Simulation summary

AcPt3 [P63/mmc] | r²SCAN | magnetization M 0.00 μB per atom
SrCu2As2 [I4/mmm] | r2SCAN+rVV10 | calculated band gap 0.00 eV; vs expt.: band gap 0 eV (metallic, no gap)
ordered HfGa1.5Al0.5 [#65], (151) slab | r²SCAN | E_surf 1.53 J m-2
Na3Sn4S8 [C2/m] | r2SCAN+rVV10 | E_form -0.77 eV per atom
SrLa4Si3O13 [P63], (0001) surface | r²SCAN | E_surf 0.95 J m-2
orthorhombic Ca2Ge | r2SCANh | volume per atom 27.8 Å³ per atom; vs expt.: Ca2Ge (P63mc): volume 31.39 Å³/atom (diffraction)
CaPdPb [Pnma], interstitial H | r²SCAN | binding energy (BE) of one additional H atom 0.17 eV | V(host + one H atom) − V(host) 2.6 Å3 | difference in total cell magnetic moment (with minus without one interstitial H atom) 0.00 Bohr magnetons
SrO2 [#62] | G₀W₀@r2SCAN (with r2SCAN's spin-orbit coupling added) | calculated spin-orbit-corrected G0W0 minimum direct gap 5.89 eV | calculated energy difference between the lowest direct and fundamental quasiparticle gaps (G₀W₀ including spin–orbit coupling) 0.03 eV